MVS predicts that V$_{2}$ZrTe$_{4}$ (space group #8) has a largest spin moment on one atom of 2.560 μB.

PBEsol+U predicts that MnBAsO (space group #26) (under 12 GPa) has a largest spin moment on one atom of 3.907 μB.

PBEsol+SOC predicts that CuAs$_{2}$O$_{6}$ (space group #2) has a largest spin moment on one atom of 0.585 μB.

mBJ predicts that MnGeO$_{2}$ (space group #36) has a largest spin moment on one atom of 4.348 μB.

GGA-PBEsol predicts that RuAgF6 (space group R-3) has a largest spin moment on one atom of 1.973 μB.

mTASK gives Ba2UCrO6 (space group P4/mmm) (P4/mmm order with 33% unlike pairs) a largest spin moment on one atom of 3.064 μB.

HSE predicts that VNbCr$_{2}$O$_{8}$ (space group #10) (remark: doubtful: the run may have ended in a false, metastable or unconverged electronic or spin state) has a largest spin moment on one atom of 2.721 μB.

HSE predicts that Mn$_{3}$STe$_{2}$ (space group #156) (same cell size and shape as Zn$_{3}$STe$_{2}$) has a largest spin moment on one atom of 4.527 μB.

r2SCAN-L predicts that OsSrF$_{6}$ (space group #148) (same cell size and shape as BaOsF$_{6}$) has a largest spin moment on one atom of 1.568 μB.

GGA-PBEsol predicts that M-type gadolinium tantalate (space group #15) has a largest spin moment on one atom of 6.784 μB.

HSE gives CdCl2-type cobalt chloride a largest spin moment on one atom of 2.676 μB. Measurements on it find an ordered moment of 3.1 μB (rhombohedral, for Co, neutron diffraction).

GGA-PBEsol gives MnMgRb$_{2}$F$_{6}$ (space group #225) (AFM stacking of FM (111) layers) a largest spin moment on one atom of 4.550 μB and an energy relative to the ferromagnetic start of -1.53 meV per Mn atom.

r²SCAN predicts that NiMoO4 (space group Cmcm) (spins parallel) has a largest spin moment on one atom of 1.645 μB. In experiments on NiMoO4 (C2/m), the ordered moment is 1.62 μB (for Ni, 1.5 K, neutron powder diffraction).

HSE gives Fe4STe3 (space group P4mm) a largest spin moment on one atom of 2.932 μB.

HISS predicts that Cr2InTaO6 (chromium indium tantalum oxide) (space group R3, rhombohedral) (remark: doubtful: differences from other cells or methods may come from unequal k-meshes, smearings or other settings) has a largest spin moment on one atom of 3.968 μB.

HSE predicts that SnFe$_{2}$Ba$_{3}$O$_{9}$ (space group #164) has a largest spin moment on one atom of 3.722 μB.

rVV10 gives AlVCl4I2 (space group C2/m) a largest spin moment on one atom of 1.835 μB.

PBEsol+SOC gives CrSeSO$_{8}$ (space group #8) a largest spin moment on one atom of 2.073 μB and a largest orbital moment on one atom, in size of 0.023 μB.

N12 gives NiNb2O6 (space group P42/mnm) a largest spin moment on one atom of 1.493 μB.

DFT-LDA gives MnCdS$_{2}$ (space group #8) a largest spin moment on one atom of 4.061 μB.

GGA-PBEsol predicts that Cr$_{2}$BaO$_{5}$ (space group #59) (+1.5% uniaxial strain parallel to [001]) (remark: doubtful: the result may have an error that comes from the set-up or the analysis) has a largest spin moment on one atom of 1.471 μB.

GGA-PBEsol gives Gd2O3 (space group P-4m2) a largest spin moment on one atom of 6.767 μB and an energy relative to the C2/m structure of 194.8 meV/atom.

r²SCAN gives Sr2LuFeO6 (space group Fm-3m) (+2% biaxial strain in the (001) plane, other dimensions held) (remark: not the ground state) a largest spin moment on one atom of 2.607 μB, an energy relative to the unstrained cell of 10.88 meV/atom and a mean in-plane stress, positive in tension of 6.971 GPa.

r²SCAN gives BiNi$_{6}$Cr (space group #123) a largest spin moment on one atom of 2.877 μB.